{"formula": "dititanium monoxide", "sg": "Pnnm, No. 58", "xc": "r2SCAN", "electrical resistivity at 300 K [micro-ohm cm]": 25}
{"formula": "Hf3Te2", "sg": "I4/mmm, No. 139", "xc": "r2SCAN", "electrical resistivity at 300 K [micro-ohm cm]": 61}
{"formula": "BaPtN", "sg": "P42/mmc", "xc": "r2SCAN", "electrical resistivity at 300 K [micro-ohm cm]": 6}
{"formula": "LiNiH2", "sg": "P4/mmm, No. 123", "xc": "r2SCAN", "electrical resistivity at 300 K [micro-ohm cm]": 6}
{"formula": "Ni3InGa2", "sg": "P6/mmm", "xc": "PBEsol", "electrical resistivity at 300 K [micro-ohm cm]": 9}
{"formula": "SrCu2Si", "sg": "R-3m", "xc": "r2SCAN", "electrical resistivity at 300 K [micro-ohm cm]": 14}
{"formula": "ZrGaAl2", "sg": "I4/mmm, No. 139", "xc": "PBEsol", "electrical resistivity at 300 K [micro-ohm cm]": 12}
{"formula": "NbPtAu", "sg": "Imm2, No. 44", "xc": "PBEsol", "electrical resistivity at 300 K [micro-ohm cm]": 22}
{"formula": "RbSrAu2Sb2", "sg": "P-6m2, No. 187", "xc": "r2SCAN", "electrical resistivity at 300 K [micro-ohm cm]": 30}
{"formula": "RuCu2Ga3", "sg": "Cmmm, No. 65", "xc": "PBEsol", "electrical resistivity at 300 K [micro-ohm cm]": 13}
{"formula": "V2ZnC", "sg": "R-3m, No. 166", "xc": "r2SCAN", "electrical resistivity at 300 K [micro-ohm cm]": 39}
{"formula": "Os2Be7Si2B", "sg": "R3m", "xc": "r2SCAN", "electrical resistivity at 300 K [micro-ohm cm]": 71}
{"formula": "ScAuGe", "sg": "P6_3mc, No. 186", "xc": "PBEsol", "electrical resistivity at 300 K [micro-ohm cm]": 53, "expt.": "resistivity = 60 μΩ cm (polycrystal, 300 K)"}
{"formula": "BaAg6As2", "sg": "P4/mmm, No. 123", "xc": "r2SCAN", "electrical resistivity at 300 K [micro-ohm cm]": 37}
{"formula": "Ni2InSb", "sg": "Pmma", "xc": "r2SCAN", "electrical resistivity at 300 K [micro-ohm cm]": 9}
{"formula": "Heusler LiNi2Ge", "sg": "Fm-3m", "xc": "r2SCAN", "electrical resistivity at 300 K [micro-ohm cm]": 10}
{"formula": "NaHf3N4", "sg": "R-3m, No. 166", "xc": "PBEsol", "electrical resistivity at 300 K [micro-ohm cm]": 114}
{"formula": "LaNiSi", "sg": "I4_1md, No. 109", "xc": "r2SCAN", "electrical resistivity at 300 K [micro-ohm cm]": 116}
{"formula": "NiAs-type IrSn", "sg": "P63/mmc", "xc": "r2SCAN", "electrical resistivity at 300 K [micro-ohm cm]": 10}
{"formula": "Ti4RhPd", "sg": "Cmmm, No. 65", "xc": "r2SCAN", "electrical resistivity at 300 K [micro-ohm cm]": 20}
{"formula": "LaRh3C", "sg": "Pm-3m", "xc": "PBEsol", "electrical resistivity at 300 K [micro-ohm cm]": 27}
{"formula": "BaCaAu2", "sg": "Pmmn, No. 59", "xc": "PBEsol", "electrical resistivity at 300 K [micro-ohm cm]": 23}
{"formula": "Mg3N", "sg": "P6_3/mmc, No. 194", "xc": "PBEsol", "electrical resistivity at 300 K [micro-ohm cm]": 13}
{"formula": "Hf3TiSn2B4", "sg": "P3m1, No. 156", "xc": "r2SCAN", "electrical resistivity at 300 K [micro-ohm cm]": 9}
{"formula": "Th2SnON", "sg": "I-4m2, No. 119", "xc": "r2SCAN", "electrical resistivity at 300 K [micro-ohm cm]": 45}
{"formula": "Li2PtAl", "sg": "F-43m, No. 216", "xc": "PBEsol", "electrical resistivity at 300 K [micro-ohm cm]": 7}
{"formula": "Y3GaN", "sg": "Pm-3m, No. 221", "xc": "r2SCAN", "electrical resistivity at 300 K [micro-ohm cm]": 27}
{"formula": "MgRh2Sn", "sg": "Fm-3m, No. 225", "xc": "PBEsol", "electrical resistivity at 300 K [micro-ohm cm]": 8}
{"formula": "NaPtH2", "sg": "P4/mmm, No. 123", "xc": "PBEsol", "electrical resistivity at 300 K [micro-ohm cm]": 4}
{"formula": "Li2PdCu2", "sg": "R-3m, No. 166", "xc": "r2SCAN", "electrical resistivity at 300 K [micro-ohm cm]": 5}
{"formula": "TiBeGe", "sg": "P6_3/mmc, No. 194", "xc": "r2SCAN", "electrical resistivity at 300 K [micro-ohm cm]": 18}
{"formula": "LiSrAuBiAs", "sg": "P4/nmm", "xc": "PBEsol", "electrical resistivity at 300 K [micro-ohm cm]": 31}